First-principles data

Compound, Space group, Case, Functional, Remark, Cell volume per atom [Å3/atom], experimental value
Pb2ScBiO6, R-3, +0.75% uniaxial strain along [0001], r2SCAN meta-GGA, -, 14.3, -
Zr3TaAl2C2, "P-3m1, trigonal", -, PET-MAD-S 1.6 (machine-learned potential), -, 16.6, -
LiCoC4O4, "I-4m2, tetragonal", -, HSE06 hybrid DFT, -, 13.8, -
Mg2TlAl2, "P2/m, monoclinic", -, HSEsol+SOC, -, 20.4, -
2H-cesium nickel fluoride, -, "collinear AFM, moments changing sign from one (0001) plane to the next", r2SCAN meta-GGA, -, 17.5, CsNiF3 (P63/mmc): volume 17.60 Å³/atom (diffraction)
Ni2AgCu5, "C2/m, monoclinic", -, EAM (force field), -, 12.5, -
Ga5N2PAs2, "R3m, rhombohedral", -0.8% isotropic strain within the (0001) plane, PET-OMat-S (machine-learned potential), -, 17.9, -
Zr5Cr, Cmmm, -, DFT (PBEsol), doubtful: it relaxed to a cell whose proportions differ from the given one's by over 8%, 20.3, -